formula; symmetry; case; method; result; experiment
YTiSi; P4/nmm, tetragonal; -; DFT-PBE; "density 4.43 g/cm³; energy above competing phases -8 meV/atom; cohesive energy 5.36 eV/atom; states at Fermi level 0.84 per eV per atom"; -
YBiO2Cl2; Imma; -; r²SCAN+D4; "holes' least distance to the next band, among the states near their edge 0.00 eV; hole mass in the lightest direction 0.80 mₑ; holes' distance to the next band at their edge 0.08 eV"; -
ZrRuSi; Pnma, orthorhombic; -; DFT-PBEsol; energy of formation -0.96 eV/atom; -
Cs2S2O3·H2O; C2/m, monoclinic; -; r²SCAN+rVV10; "density 3.72 g/cm³; energy above competing phases 25 meV/atom; cohesive energy 3.92 eV/atom"; -
LiSr2Cu3Se4; P2_1/m, monoclinic; interstitial H atom (H_i); r²SCAN+rVV10, against HSE06's band edges; "defect's donor level, below the conduction-band bottom 1.56 eV; defect's acceptor level, above the valence-band top 0.97 eV; defect's deepest level, from the nearer band edge 0.91 eV"; -
Ca3Al2P4; C2/c, monoclinic; -; DFT-HSE06; computed band gap 1.93 eV; -
LuMn2Si2; I4/mmm; -; DFT-r2SCAN; volume 15.2 Å³/atom; -
alpha-Cs3Sb2Cl9; P-3m1, trigonal; -; DFT-HSE06; computed least direct gap 3.00 eV; Cs3Sb2Cl9 (orthorhombic beta phase, Pnma): optical gap = 2.98 eV (UV-vis diffuse reflectance)